CoTiSn (P63/mmc)
functional: PBE
near-Fermi-level density of states (DOS, window half-width ≈ 0.2 eV): 0.877 states/eV per atom

VZn3 (Pm-3m)
functional: LDA
near-Fermi-level density of states (DOS, window half-width ≈ 0.2 eV): 0.473 states/eV per atom
average Fermi velocity: 3.734 10⁵ m/s

CrNbS4 (P-6m2)
functional: PBEsol
remark: doubtful
near-Fermi-level density of states (DOS, window half-width ≈ 0.2 eV): 0.484 states/eV per atom

MnPtNi6 (Pmm2)
functional: LDA
near-Fermi-level density of states (DOS, window half-width ≈ 0.2 eV): 1.539 states/eV per atom
degree of spin polarisation around EF: -36.86 %
largest single-site spin moment (m_max): 3.088 Bohr magnetons

Co (cobalt) (Fm-3m)
functional: r2SCAN+rVV10
near-Fermi-level density of states (DOS, window half-width ≈ 0.2 eV): 0.647 states/eV per atom
average Fermi velocity: 5.377 10⁵ m/s
degree of spin polarisation around EF: -61.32 %
Hill shear modulus: 112.1 GPa
E_VRH: 288.1 GPa
single-crystal elastic constant C11: 297.8 GPa
expt.: Young's modulus = 199.7 GPa (β (fcc), 298 K), C11 = 225 GPa (298 K); Co (ε, hexagonal, P63/mmc): shear modulus = 76 GPa

dyscrasite (Ag3Sb) (Pmm2), +1.5% shear strain between [001] and [010]
functional: SCAN
near-Fermi-level density of states (DOS, window half-width ≈ 0.2 eV): 0.279 states/eV per atom
average Fermi velocity: 9.654 10⁵ m/s

RhCo (P3m1), -2.4% biaxial strain in the (0001) plane
functional: PBEsol
near-Fermi-level density of states (DOS, window half-width ≈ 0.2 eV): 1.190 states/eV per atom
average Fermi velocity: 3.200 10⁵ m/s
degree of spin polarisation around EF: -9.95 %
largest single-site spin moment (m_max): 1.612 Bohr magnetons
energy difference ΔE with respect to the unstrained lattice: 26.90 meV/atom
average in-plane stress (tensile positive): -15.56 GPa

bcc indium
functional: PBE
near-Fermi-level density of states (DOS, window half-width ≈ 0.2 eV): 0.471 states/eV per atom
average Fermi velocity: 14.91 10⁵ m/s
single-crystal elastic constant C11: 33.64 GPa
single-crystal elastic constant C12: 34.23 GPa
single-crystal elastic constant C44: 8.75 GPa

PtReSe4 (P2/m)
functional: vdW-DF2
remark: doubtful: it relaxed to a cell whose proportions differ from the given one's by over 8%
near-Fermi-level density of states (DOS, window half-width ≈ 0.2 eV): 0.891 states/eV per atom

CoMn (C2/m)
functional: PBE
near-Fermi-level density of states (DOS, window half-width ≈ 0.2 eV): 1.230 states/eV per atom
degree of spin polarisation around EF: 17.32 %
largest single-site spin moment (m_max): 2.432 Bohr magnetons

Zr2MoRu3Si3 (Amm2), +1% uniaxial strain along [100]
functional: PBE
near-Fermi-level density of states (DOS, window half-width ≈ 0.2 eV): 0.575 states/eV per atom

YCo2Si2 (I4/mmm), on the lattice of YCo2Ge2
functional: PBEsol
near-Fermi-level density of states (DOS, window half-width ≈ 0.2 eV): 0.583 states/eV per atom

Co3Mn (Pm-3m), +1% biaxial strain in the (001) plane, other dimensions held
functional: PBE
remark: doubtful
near-Fermi-level density of states (DOS, window half-width ≈ 0.2 eV): 2.109 states/eV per atom
average Fermi velocity: 2.018 10⁵ m/s
energy difference ΔE with respect to the unstrained lattice: 3.847 meV/atom
average in-plane stress (tensile positive): 5.667 GPa

PbFeCO2 (P4/mmm)
functional: PBE
near-Fermi-level density of states (DOS, window half-width ≈ 0.2 eV): 0.380 states/eV per atom
degree of spin polarisation around EF: -35.62 %
largest single-site spin moment (m_max): 2.162 Bohr magnetons

Ta (tantalum) (Im-3m), +1.5% biaxial strain in the (001) plane, other dimensions held
functional: PBEsol
near-Fermi-level density of states (DOS, window half-width ≈ 0.2 eV): 1.350 states/eV per atom
average Fermi velocity: 5.899 10⁵ m/s
average in-plane stress (tensile positive): 6.260 GPa

CoPt3SiGe3 (Pm), on the lattice of CoNi3SiGe3
functional: LDA
near-Fermi-level density of states (DOS, window half-width ≈ 0.2 eV): 0.235 states/eV per atom